DFT results

With HSE06, we obtain for Ag substituting for Al in chalcopyrite CuAlSe2 (I-42d) (1 in 8) (remark: doubtful: the run may have ended in a false, metastable or unconverged electronic or spin state) a theoretical widest DOS gap near the Fermi level E<sub>F</sub> of 1.909 eV, a theoretical HOMO-LUMO gap of 0.000 eV, a total spin moment m<sub>s</sub> of the cell of 0.000 Bohr magnetons and a highest spin magnetic moment among all atomic sites of 0.000 Bohr magnetons. Measurements on undoped CuAlSe2 (I-42d) find a band gap of 2.67 eV (direct). With HSE06, we obtain for LiScIrSb (lithium scandium iridium antimonide) (F-43m, no. 216) a theoretical widest DOS gap near the Fermi level E<sub>F</sub> of 1.495 eV and a theoretical HOMO-LUMO gap of 1.495 eV. With HISS, we obtain for Pb7S3Se4 (Cm) a theoretical widest DOS gap near the Fermi level E<sub>F</sub> of 0.937 eV and a theoretical HOMO-LUMO gap of 0.937 eV. Calculations on a free-standing 2D crystal of Ca<sub>2</sub>MnBr<sub>6</sub> (calcium manganese bromide) with HSE06 yield a theoretical widest DOS gap near the Fermi level E<sub>F</sub> of 4.759 eV, a theoretical HOMO-LUMO gap of 4.759 eV and a highest spin magnetic moment among all atomic sites of 4.683 Bohr magnetons. Calculations on FeZnPO<sub>5</sub> (P-1, no. 2) with HSE06 yield a theoretical widest DOS gap near the Fermi level E<sub>F</sub> of 3.404 eV, a theoretical HOMO-LUMO gap of 3.404 eV and a highest spin magnetic moment among all atomic sites of 4.112 Bohr magnetons. Calculations on hafnium substituting for vanadium (site 1 of 2) in monoclinic indium vanadate (C2/m, no. 12) (1 out of 4) with HSE06 yield a theoretical widest DOS gap near the Fermi level E<sub>F</sub> of 2.345 eV, a theoretical HOMO-LUMO gap of 2.345 eV, a total spin moment m<sub>s</sub> of the cell of 1 Bohr magnetons and a highest spin magnetic moment among all atomic sites of 0.496 Bohr magnetons. Calculations on GaNaGeS<sub>4</sub> (I-4, no. 82) with CAM-B3LYP yield a theoretical widest DOS gap near the Fermi level E<sub>F</sub> of 6.700 eV and a theoretical HOMO-LUMO gap of 6.700 eV. Calculations on Br substituting for Cl in KLiPdCl6 (P312) (1 in 36) with PBEsol yield a theoretical widest DOS gap near the Fermi level E<sub>F</sub> of 1.424 eV and a theoretical HOMO-LUMO gap of 1.424 eV. Calculations on Sc<sub>2</sub>S<sub>3</sub> (scandium sesquisulfide) (R-3c, no. 167) with LDA yield a theoretical widest DOS gap near the Fermi level E<sub>F</sub> of 1.316 eV and a theoretical HOMO-LUMO gap of 1.316 eV. Experiment gives Sc2S3 (Fddd) a band gap of 2.8 eV. With HSE06, we obtain for Mo substituting for W (site 1 of 2) in Mn3WO6 (R-3) (1 in 4) (remark: not the ground state) a theoretical widest DOS gap near the Fermi level E<sub>F</sub> of 1.778 eV, a theoretical HOMO-LUMO gap of 1.778 eV, a total spin moment m<sub>s</sub> of the cell of 60 Bohr magnetons and a highest spin magnetic moment among all atomic sites of 4.555 Bohr magnetons. Calculations on tantalum substituting for niobium in GaNbO<sub>4</sub> (gallium niobate) (P2/c, no. 13) (1 out of 8) with HISS (remark: doubtful: the cell isn't fully relaxed) yield a theoretical widest DOS gap near the Fermi level E<sub>F</sub> of 5.686 eV and a theoretical HOMO-LUMO gap of 5.686 eV. Calculations on arsenic substituting for carbon (site 2 of 2) in 4H-silicon carbide (P6<sub>3</sub>mc, no. 186) (6.25% As-doped) with GFN1-xTB (tight binding) yield a theoretical widest DOS gap near the Fermi level E<sub>F</sub> of 0.923 eV and a theoretical HOMO-LUMO gap of 0.000 eV. In experiments on undoped SiC (4H, P63mc), the band gap is 3.26 eV (below 5 K). With HSEsol, we obtain for a neutral vacant titanium site in Pb<sub>3</sub>Ti<sub>2</sub>SnO<sub>9</sub> (lead titanium tin oxide) (Pmm2, no. 25) (calculated in a cell of 30 atoms) a theoretical widest DOS gap near the Fermi level E<sub>F</sub> of 2.063 eV and a theoretical HOMO-LUMO gap of 0.349 eV. Calculations on germanium substituting for sulfur (2-fold site) in orthorhombic antimony sulfide (1 out of 24) with GW (G0W0@r2SCAN) yield a theoretical widest DOS gap near the Fermi level E<sub>F</sub> of 1.319 eV and a theoretical HOMO-LUMO gap of 1.319 eV. In experiments on undoped Sb2S3 (stibnite, Pnma), the band gap is 1.72 eV. With LDA, we obtain for phosphorus substituting for oxygen (site 1 of 3) in Pb<sub>2</sub>NaO<sub>6</sub>I (P2<sub>1</sub>/c, no. 14) (1 out of 24) a theoretical widest DOS gap near the Fermi level E<sub>F</sub> of 1.254 eV and a theoretical HOMO-LUMO gap of 0.238 eV. With r2SCAN, we obtain for ordered Cd<sub>0.125</sub>Zn<sub>0.875</sub>O (P3m1, no. 156) a theoretical widest DOS gap near the Fermi level E<sub>F</sub> of 0.594 eV and a theoretical HOMO-LUMO gap of 0.594 eV. With r2SCAN+D3(BJ), we obtain for Ba<sub>2</sub>CaSnSe<sub>4</sub> (barium calcium tin selenide) (P2/m, no. 10) a theoretical widest DOS gap near the Fermi level E<sub>F</sub> of 1.837 eV and a theoretical HOMO-LUMO gap of 1.837 eV. Calculations on Ba<sub>3</sub>MgFe<sub>2</sub>O<sub>9</sub> (barium magnesium iron oxide) (P-3m1, no. 164) with HSE06 yield a theoretical widest DOS gap near the Fermi level E<sub>F</sub> of 1.085 eV, a theoretical HOMO-LUMO gap of 1.085 eV and a highest spin magnetic moment among all atomic sites of 2.802 Bohr magnetons. With r2SCAN, we obtain for tin substituting for gallium in a sheet of GaSF (1 out of 12) a theoretical widest DOS gap near the Fermi level E<sub>F</sub> of 2.032 eV and a theoretical HOMO-LUMO gap of 0.809 eV. With r2SCAN+D3(BJ)+SOC, we obtain for antimony substituting for phosphorus in LiAuP<sub>2</sub> (lithium gold phosphide) (C2/m, no. 12) (3.12% Sb-doped) a theoretical widest DOS gap near the Fermi level E<sub>F</sub> of 0.414 eV and a theoretical HOMO-LUMO gap of 0.414 eV. Calculations on a neutral vacant sulfur site (next to 1 Sn and 2 Th) in Rb<sub>2</sub>ThSnS<sub>4</sub> (rubidium thorium tin sulfide) (P2/m, no. 10) (calculated in a cell of 32 atoms) with HSE06 yield a theoretical widest DOS gap near the Fermi level E<sub>F</sub> of 1.154 eV and a theoretical HOMO-LUMO gap of 1.154 eV. Calculations on Ba<sub>2</sub>BiNbO<sub>6</sub> (barium bismuth niobium oxide) (C2/c, no. 15) with HSE06 yield a theoretical widest DOS gap near the Fermi level E<sub>F</sub> of 3.279 eV and a theoretical HOMO-LUMO gap of 3.279 eV. In experiments on Ba2BiNbO6 (double perovskite, R-3), the band gap is 2.8 eV (film, 300 K, UV-vis-NIR absorption). Calculations on a neutral vacant oxygen site (site 2 of 3) in GeO<sub>2</sub> (germania) (Ima2, no. 46) (calculated in a cell of 36 atoms) with HSE06 yield a theoretical widest DOS gap near the Fermi level E<sub>F</sub> of 4.712 eV and a theoretical HOMO-LUMO gap of 4.712 eV. In the lab, undoped GeO2 (rutile, P42/mnm) shows a band gap of 4.68 eV. With HSE06, we obtain for Cu substituting for Cd in CdSiP2 (I-42d) (1 in 8) a theoretical widest DOS gap near the Fermi level E<sub>F</sub> of 1.769 eV and a theoretical HOMO-LUMO gap of 0.000 eV. As measured, undoped CdSiP2 (chalcopyrite, I-42d) has a band gap of 2.2 eV (298 K).